Calculated properties

- SnO₂ (space group No. 61): DFT (r2SCAN) formation energy per atom -1.80 eV atom⁻¹; vs experimental value: SnO2 (P42/mnm): formation enthalpy = -580.9 kJ/mol (298 K, Barin thermochemical tables)
- Co₅Al₄Si₆ (space group No. 166): DFT (r2SCAN) formation energy per atom -0.34 eV atom⁻¹
- Ag₂BeSiSe₄ (space group No. 7): r2SCAN+rVV10 magnetization M 0.00 Bohr magnetons per atom
- Y4CuV3O16 (space group C222): r2SCAN+U average volume per atom 13.4 Å³/atom
- Mo₂₄Se₃₁ (space group No. 146), (02-21) surface plane: DFT (r2SCAN) r²SCAN adsorption energy E_ads of molecularly adsorbed NH₃ -1.37 eV
- K₂HgSe (space group No. 225): r2SCAN+rVV10 formation energy per atom -0.93 eV atom⁻¹
- LaAlSi2S6 (space group R3): DFT (r2SCAN) magnetization M 0.00 Bohr magnetons per atom
- ordered Hf₀.₅Zr₀.₅O₂ (space group No. 2): hybrid DFT (HSE06) computed band gap 6.11 eV